perovskite KUO3 by PBEsol+SOC => largest local magnetic moment (spin contribution) 0.816 μ_B, magnitude of the largest atomic orbital magnetic moment 0.911 μ_B [measured: ordered moment = 0.2 μB (for U, roughly, at a low temperature, by neutron diffraction, on a powder)]